DFT results

Task: estimate the r²SCAN+SOC result for LaYAgCu [P4mm] (remark: doubtful: it includes the strain energy of another functional's geometry).
Answer: formation energy -0.2 eV per atom

As measured, YNiAl3 (Pnma) has a formation enthalpy of -299 kJ/mol (high-temperature direct synthesis calorimetry).
Q: What does LDA give for YNiAl3 [No. 62] (remark: doubtful: it includes the strain energy of another functional's geometry)?
A: The formation energy is -0.6 eV per atom.

As measured, SnAu (P63/mmc) has a formation enthalpy of -30.51 kJ/mol (273 K, liquid-metal solution calorimetry).
Task: estimate the r²SCAN-L result for SnAu [No. 221] (remark: doubtful: it includes the strain energy of another functional's geometry).
Answer: formation energy 0.1 eV per atom

Q: What does LDA give for HfNiGe [No. 186] (remark: doubtful: it includes the strain energy of another functional's geometry)?
A: The formation energy is -0.8 eV per atom.